Within r²SCAN, TiWN in P3m1 is found to have a V/N of 12.1 Å3/atom.

Experiment gives Au (Fm-3m) a volume of 16.96 Å³/atom (diffraction). Within GGA-PBEsol, Au (gold) is found to have a V/N of 17.0 Å3/atom.

As measured, HgAl2Se4 (I-4) has a volume of 24.99 Å³/atom (diffraction). defect chalcopyrite HgAl2Se4 in I-4 was studied in GGA-PBEsol, where its V/N equals 25.3 Å3/atom.

Within LAK, Al2SbAs in P-4m2 is found to have a V/N of 27.0 Å3/atom.

HfZrTi2N4 in P4/mmm was studied in r²SCAN, where its V/N equals 10.8 Å3/atom.

Measurements on GaN (P63mc) find a volume of 11.52 Å³/atom (diffraction). Within SevenNet-0 (machine-learned potential), GaN (gallium nitride) is found to have a V/N of 11.7 Å3/atom.

Zn2STe in P3m1 (+2% biaxial strain in the (0001) plane) was studied in Stillinger-Weber (force field), where its V/N equals 24.8 Å3/atom.

Measurements on unstrained CdSe (P63mc) find a volume of 28.05 Å³/atom (diffraction). zincblende cadmium selenide (-1% biaxial strain in the (001) plane) was studied in bond-order (force field), where its V/N equals 27.4 Å3/atom.